{"compound": "MgHgSn2P4", "space_group": "I-4", "method": "DFT-PBEsol", "theoretical band gap E_g [eV]": 0.53}
{"compound": "CsIrSe2", "space_group": "R-3m", "method": "DFT-PBEsol", "Debye temperature from elastic constants [K]": 238.4}
{"compound": "silver aluminum disulfide (AgAlS2)", "space_group": "P-4m2", "system": "at 1.5 GPa", "measured": "AgAlS2 (P3m1) at ambient pressure: volume 18.14 Å³/atom (diffraction)", "method": "r²SCANh", "cell volume per atom [Å³ per atom]": 20.7}
{"compound": "Ti2PdN", "space_group": "R3m", "method": "DFT-PBEsol", "c13 [GPa]": 123.3, "c33 [GPa]": 376.5, "c44 [GPa]": 52.70, "direction-averaged Drude plasma frequency [eV]": 3.389, "unscreened plasma energy in the basal plane [eV]": 3.868, "Drude ħω_p (c-axis component) [eV]": 2.127}
{"compound": "Ti2AlN MAX phase", "system": "-1% biaxial strain in the (0001) plane", "method": "r²SCAN+D3(BJ)", "cell volume per atom [Å³ per atom]": 12.7}
{"compound": "CsPSSe2", "space_group": "Immm", "system": "+1.6% uniaxial strain along [100]", "method": "DFT-r2SCAN", "lowest zone-center optical phonon frequency (negative if imaginary) [cm-1]": 28.26}
{"compound": "In6Bi3Te2Se", "space_group": "C2/m", "method": "TPSS", "N(E) within ~0.4 eV of E_F [states/eV per atom]": 0.410}
{"compound": "NiPtAl2", "space_group": "P4/mmm", "method": "BEEF-vdW", "cell volume per atom [Å³ per atom]": 13.6}
{"compound": "SrCuF4", "space_group": "I4/mcm", "method": "r²SCAN+D3(BJ)", "maximum site-projected spin moment [μB]": 0.776}
{"compound": "Mg3Sc4Ta", "space_group": "P4/mmm", "method": "DFT-PBEsol", "remark": "without LO-TO splitting", "maximum zone-center phonon frequency (no LO-TO splitting) [cm-1]": 258}
{"compound": "LaPdSi", "space_group": "I41md", "method": "DFT-r2SCAN", "remark": "without LO-TO splitting", "maximum zone-center phonon frequency (no LO-TO splitting) [cm-1]": 306}
{"compound": "IrRhHgGa", "space_group": "F-43m", "method": "optB86b-vdW", "heat of formation [eV atom⁻¹]": 0.00}
{"compound": "6H-zinc(II) sulfide", "space_group": "P63mc", "system": "at 1.5 GPa", "measured": "ZnS (4-layer polytype, P63mc) at ambient pressure: volume 19.81 Å³/atom (diffraction)", "method": "r²SCAN+D4", "cell volume per atom [Å³ per atom]": 19.0}
{"compound": "wurtzite gallium(III) phosphide", "space_group": "P63mc", "system": "at 0.5 GPa", "measured": "GaP (F-43m) at ambient pressure: volume 20.24 Å³/atom (diffraction)", "method": "GFN1-xTB (tight binding)", "cell volume per atom [Å³ per atom]": 22.4}
{"compound": "TaTi3Mo4", "space_group": "Pmm2", "method": "HSEsol", "theoretical band gap E_g [eV]": 0.00}
{"compound": "ScAgS2", "space_group": "P-421m", "method": "DFT-r2SCAN", "cell volume per atom [Å³ per atom]": 19.4}